As measured, Si3N4 (P63/m) has a formation enthalpy of -828 kJ/mol, or -1.226 eV/atom (powder, 298.15 K, fluorine combustion calorimetry). At the DFT (PBEsol) level, β-Si3N4 in P63/m (started as P63/m) shows an E_form of -1.26 eV atom⁻¹.
At the PBE+U level, K3Ni2O4 in Cmcm shows an E_form of -1.31 eV atom⁻¹.
At the DFT (PBEsol) level, CuGaO2 in R3m shows an E_form of -1.09 eV atom⁻¹.
According to DFT (r2SCAN), KO6Ti2Y in Amm2 has an E_form of -3.33 eV atom⁻¹.
According to DFT (PBE), Co3Mn in Cmmm has an E_form of 0.11 eV atom⁻¹.
According to rev-vdW-DF2, SbB2N3 in Fmm2 has an E_form of -0.29 eV atom⁻¹.
According to r2SCAN+rVV10, PdRuSi in P-62m (remark: doubtful: it includes the strain energy of another functional's geometry) has an E_form of -0.40 eV atom⁻¹.
According to DFT (LDA), VCoB2 in I-4m2 (remark: doubtful: it includes the strain energy of another functional's geometry) has an E_form of -0.71 eV atom⁻¹.
Measurements on HfN (B1, Fm-3m) find a formation enthalpy of -88.2 kcal/mol, or -1.91 eV/atom (298 K). According to DFT (PBEsol), HfN in P63mc has an E_form of -1.44 eV atom⁻¹.
According to DFT (PBE), C2Ge2Si3Sn in Cm (remark: doubtful: it includes the strain energy of another functional's geometry) has an E_form of 0.37 eV atom⁻¹.
At the DFT (LDA) level, HfMoSi4Zr2 in Pm shows an E_form of -0.77 eV atom⁻¹.
According to DFT (PBE), Cs2SnCl6 in I4/mmm has an E_form of -1.56 eV atom⁻¹.
According to DFT (PBE), In2NiPdSn4 in P-3m1 has an E_form of -0.19 eV atom⁻¹.
According to DFT (LDA), As2CCa3Hf in P-6m2 (remark: doubtful: it includes the strain energy of another functional's geometry) has an E_form of -0.51 eV atom⁻¹.
At the PBE+D3(BJ) level, S2Se2VZr in P-3m1 shows an E_form of -1.05 eV atom⁻¹.
At the DFT (PBE) level, Ni4PtSi10 in R-3m (remark: doubtful: it includes the strain energy of another functional's geometry) shows an E_form of -0.33 eV atom⁻¹.
At the PBE+U level, NaV8O13 in P1 shows an E_form of -2.45 eV atom⁻¹.
According to SevenNet-0 (machine-learned potential), Mn6InGaC2 in P4/mmm has an E_form of -0.11 eV atom⁻¹.
Experiment gives SZn (zinc blende, F-43m) a formation enthalpy of -203 kJ/mol (298 K). At the PET-OMat-S (machine-learned potential) level, wurtzite SZn in P63mc shows an E_form of -0.82 eV atom⁻¹.
At the DFT (LDA) level, O8TiVW2 in Cm (remark: doubtful: it includes the strain energy of another functional's geometry) shows an E_form of -2.61 eV atom⁻¹.
According to PET-OMat-S (machine-learned potential), CrMnP8 in C2 has an E_form of -0.33 eV atom⁻¹.
At the DFT (PBEsol) level, HfO6Sr2Ti in P4/mmm (remark: doubtful: it includes the strain energy of another functional's geometry) shows an E_form of -3.48 eV atom⁻¹.
According to DFT (PBEsol), AsTa in I41md has an E_form of -0.60 eV atom⁻¹.
According to AM05, ordered Si0.5Ge0.5 in P63/mmc has an E_form of 0.27 eV atom⁻¹.
According to PBE+U, Na2Bi2Fe2O7 in P-3m1 has an E_form of -1.63 eV atom⁻¹.
According to MACE-MPA-0 (machine-learned potential), defect chalcopyrite CdGa2Te4 has an E_form of -0.42 eV atom⁻¹.
At the PET-MAD-S 1.6 (machine-learned potential) level, LiNaNb2Se6 in R32 shows an E_form of -0.83 eV atom⁻¹.
At the DFT (PBE) level, HfCrNi2B2 in P-62m shows an E_form of -0.47 eV atom⁻¹.
According to SevenNet-l3i5 (machine-learned potential), ordered Ru2Si0.5Ge0.5 in P-6m2 has an E_form of -0.18 eV atom⁻¹.
At the DFT (r2SCAN) level, Hf3NbSi8 in C222 shows an E_form of -0.49 eV atom⁻¹.
In the lab, La2O3 (P-3m1) shows a formation enthalpy of -1792 kJ/mol (powder, 298.15 K, assessed combustion and solution calorimetry). At the DFT (PBEsol) level, La2O3 in P6/mmm (started as P-62m) shows an E_form of -3.27 eV atom⁻¹.
According to vdW-DF-cx, AuCrTe2 in P-3m1 has an E_form of 0.03 eV atom⁻¹.